Computed values

O₄RuSb (space group I4₁md, tetragonal) / r²SCAN / largest spin moment within a sphere 0.56 μB / mean spin splitting in the top 1 eV of filled states 0.089 eV / mean spin splitting in the bottom 1 eV of empty states 0.013 eV / best other order less best altermagnet 1.8 meV per magnetic atom
double perovskite Ca2FeWO6 (space group P21/c) / r2SCAN+U / largest spin moment within a sphere 3.44 μB / best other order less best altermagnet -5.0 meV per magnetic atom
Sc₃S (scandium sulfide) (space group Cmcm, orthorhombic) / r²SCAN / largest spin moment within a sphere 0.19 μB
Sc-Mn-Ru compound Sc₄MnRu₃ (space group I4/mmm, tetragonal) / r²SCAN / largest spin moment within a sphere 3.90 μB
Fr₂NpI₆ (francium neptunium iodide) (space group Fm3̄m, cubic) / r2SCAN+U / largest spin moment within a sphere 3.17 μB
NaFeTiS3 (space group P21/m) / r²SCAN / largest spin moment within a sphere 2.80 μB
Cr-Au-In compound CrAu₈In₂ (space group Immm, orthorhombic) / r²SCAN / largest spin moment within a sphere 3.70 μB
Y-Zr-Co compound YZrCo₂ (space group Amm2, orthorhombic) / r²SCAN / largest spin moment within a sphere 1.24 μB
MgHgNpI₆ (magnesium mercury neptunium iodide) (space group P312, trigonal) / r2SCAN+rVV10 / largest spin moment within a sphere 3.24 μB
Bi₂NiRhO₈ (bismuth nickel rhodium oxide) (space group P2/m, monoclinic) / r2SCAN+U / largest spin moment within a sphere 1.64 μB
LaCe2UO8 (space group Pmmm) / r2SCAN+U / largest spin moment within a sphere 0.88 μB
V-Co-Al compound VCo₅Al₄ (space group P4/mmm, tetragonal) / r²SCAN / largest spin moment within a sphere 1.25 μB
WCr3B4 (space group Imm2) / r²SCAN / largest spin moment within a sphere 1.21 μB
VNi₉Sb₂ (vanadium nickel antimonide) (space group P4/mmm, tetragonal) / r²SCAN / largest spin moment within a sphere 0.34 μB
V-Pt-Sn compound V₆PtSn (space group Pm3̄, cubic) / r²SCAN / largest spin moment within a sphere 0.88 μB
La-Y-Ga-Sn compound LaYGaSn (space group Amm2, orthorhombic) / r²SCAN / largest spin moment within a sphere 0.16 μB
V₃GaN (vanadium gallium nitride) (space group Cmcm, orthorhombic) / r²SCAN / largest spin moment within a sphere 0.51 μB
Co-Pt-Bi compound CoPt₅Bi (space group P4/mmm, tetragonal) / r²SCAN / largest spin moment within a sphere 2.35 μB
Ti-V-Pd compound Ti₃V₃Pd₂ (space group Pmm2, orthorhombic) / r²SCAN / largest spin moment within a sphere 1.09 μB
manganese thiophosphate (MnPS₃) (space group P3̄1m, trigonal) / r2SCAN+rVV10 / largest spin moment within a sphere 4.33 μB; vs measured: MnPS3 (C2/m): ordered moment = 4.43 μB (for Mn, by neutron diffraction)
RbMnScS3 (space group Cmcm) / r²SCAN / largest spin moment within a sphere 3.91 μB
NaCaMnO₄ (sodium calcium manganese oxide) (space group Cmcm, orthorhombic) / r2SCAN+U / largest spin moment within a sphere 1.51 μB
Fe₂CrO₅ (iron chromium oxide) (space group C2/c, monoclinic) / r2SCAN+U / largest spin moment within a sphere 3.87 μB / best other order less best altermagnet -10 meV per magnetic atom
SrAcCuO₄ (strontium actinium copper oxide) (space group Cmcm, orthorhombic) / r²SCAN / largest spin moment within a sphere 0.75 μB